TlBiS2 [R-3m], at 1 GPa / r²SCAN / volume 26.7 Å³ per atom; vs expt.: TlBiS2 (R-3m) at ambient pressure: volume 26.59 Å³/atom (295 K, diffraction)
rhombohedral PtCoOSe [No. 160], biaxially strained by -2.4% in the (10-10) plane / PBE / density of states within about 0.2 eV of the Fermi level 0.425 states/eV per atom / mean Fermi velocity 3.237 10⁵ m/s / mean in-plane stress, positive in tension -7.469 GPa
orthorhombic Ag3CuCo2Sn2 [No. 38], uniaxial strain ε = -3% along [100] / PBEsol / longest distance from Co to its first shell of neighbours 2.833 Å / mean transverse strain 0.936 %
orthorhombic ordered Ge0.25Si0.75O2 [No. 47] / r2SCAN0 (remark: doubtful: it includes the strain energy of another functional's geometry) / energy relative to the Immm order 8.864 meV/atom
orthorhombic ordered Sn0.25Ge0.25Si0.5O2 [No. 44] / SevenNet-l3i5 (machine-learned potential) / lowest optical phonon at the zone centre (negative if imaginary) -132.2 cm⁻¹
ordered In0.75Ga0.25Se0.75S0.25, two-dimensional (2D) nanosheet, isotropic in-plane strain of -0.75% / LDA / electron affinity 4.36 eV
alpha-quartz SiO2 [P3121], -2% biaxial strain in the (0001) plane / BKS (force field) (remark: without LO-TO splitting) / highest zone-center phonon 1230 cm⁻¹; vs expt.: unstrained SiO2 (P3221): highest zone-centre phonon 1157 cm⁻¹ (1.5 K, infrared reflectivity fit)
rhombohedral InAuN2 [No. 166] / LDA / density of states within about 0.2 eV of the Fermi level 0.564 states/eV per atom / mean Fermi velocity 5.163 10⁵ m/s
monoclinic Ti3Te4 [No. 12], biaxially strained by -1% in the (001) plane / PBE / longest distance from Ti to its first shell of neighbours 3.424 Å / strain normal to the (001) plane 0.543 %
cubic TiIn [No. 221] / LDA (remark: doubtful) / magnetic moment 0.00 μB per atom
monoclinic In4Ga2P3As3 [No. 8] / r²SCAN (remark: doubtful: it includes the strain energy of another functional's geometry) / formation energy -0.39 eV per atom
rhombohedral ordered Na3Ga0.5Al0.5F6 [No. 166] / PET-MAD-S 1.6 (machine-learned potential) / volume 12.6 Å³ per atom
Fe2Co3Ni3 [Pmmm] / LDA / magnetic moment 1.46 μB per atom
hexagonal Ge2Sb2Te5 / r²SCAN (remark: doubtful: it includes the strain energy of another functional's geometry) / formation energy -0.06 eV per atom; vs expt.: formation enthalpy -96.16 kJ/mol (layered tetradymite-like, 298 K, silver-saturated, extrapolated from 455-505 K, EMF of galvanic cells)
tetragonal ZrSiO [No. 129] / PBEsol / volume 13.0 Å³ per atom
HfTiO4 [C2], +2% biaxial strain in the (001) plane / optB88-vdW / energy relative to the unstrained cell 7.041 meV/atom / mean in-plane stress, positive in tension 4.295 GPa